First-principles data

With HSEsol, we obtain for the (11$\bar{2}$0) face of InAl$_2$P$_3$ [P3m1, #156] (8.0 Å film) a computed direct band gap of 2.284 eV.

With HSEsol, we obtain for a sheet of Hf2Sn2Se3S5 [Cm] (2 layers) a computed direct band gap of 0.551 eV.

Calculations on ilmenite magnesium metastannate with PBE+D3(BJ) yield a computed direct band gap of 2.973 eV.

Calculations on a 2D slab of α-germanium monoselenide [Pnma, #62] (1 layer) with HSE06@PBE yield a computed direct band gap of 1.495 eV. Experimentally, GeSe (Pnma) has a smallest direct gap of 1.52 eV (nanostructure, 4 layers, diffuse reflectance).

With HSE06@PBE, we obtain for the (100) face of LaSi$_2$TaO$_8$ [I$\bar{4}$m2, #119] (3.4 Å film) a computed direct band gap of 3.814 eV.

With HSE06@PBE, we obtain for beta-digallium triselenide a computed direct band gap of 1.813 eV. Experiment gives it a band gap of 1.98 eV (β, 300 K, electrical).

Calculations on the (11$\bar{2}$0) face of Al$_4$P$_3$As [R3m, #160] (7.8 Å film) with hybrid DFT (HSE06) yield a computed direct band gap of 2.253 eV.

Calculations on the (010) face of Mg$_2$Zn$_3$Te$_5$ [R3m, #160] (6.6 Å film) with PBE+U yield a computed direct band gap of 2.224 eV.

With HSE06@PBE, we obtain for the (10$\bar{1}$0) face of Cd$_2$SSe [P6$_3$mc, #186] (7.3 Å film) a computed direct band gap of 1.881 eV.

Calculations on the (110) face of rocksalt cesium fluoride [Fm$\bar{3}$m, #225] (8.5 Å film) with PBE+D3 (remark: doubtful) yield a computed direct band gap of 4.873 eV.

With HSE06@PBE, we obtain for the (11$\bar{2}$0) face of KBiS$_2$ (potassium bismuth sulfide) [R$\bar{3}$m, #166] (6.1 Å film) a computed direct band gap of 1.356 eV. In experiments on bulk KBiS2 (alloy, Fm-3m), the band gap is 1.23 eV (diffuse reflectance).

With PBE0@PBE, we obtain for the (110) face of zincblende SiGe [F$\bar{4}$3m, #216] (9.8 Å film, hydrogen-capped) a computed direct band gap of 2.310 eV.

Calculations on a 2D slab of Zr$_2$SnPtS$_8$ [C2/m, #12] (2 layers) with PBE+D3(BJ) yield a computed direct band gap of 1.150 eV.

Calculations on the (110) face of beta-gallium(III) nitride (11.1 Å film) with DFT-LDA yield a computed direct band gap of 1.701 eV. In experiments on bulk GaN (zincblende, F-43m), the band gap is 3.3 eV (low temperature).

Calculations on claudetite I (arsenic(III) oxide) with HSE06@PBE yield a computed direct band gap of 5.083 eV. Experimentally, As2O3 (P21/c) has a band gap of 4.0 eV (monoclinic).

Calculations on the (100) face of InGaAlAs$_3$ [Imm2, #44] (4.1 Å film) with DFT-LDA yield a computed direct band gap of 1.514 eV.